Compound & Symmetry & Method & ΔH$_{f}$ [eV per atom] & lab value \\
\hline
Zn$_{2}$TiO$_{4}$ & I4/mmm & r2SCAN meta-GGA & -1.99 & Zn2TiO4 (Fd-3m): formation enthalpy = -1650 kJ/mol, or -2.443 eV/atom (298 K, experimental value quoted from Kubaschewski's tables) \\
Mg$_{3}$GaN$_{3}$ & P6$_{3}$/mmc & PET-OMat-S (machine-learned potential) & -0.55 & - \\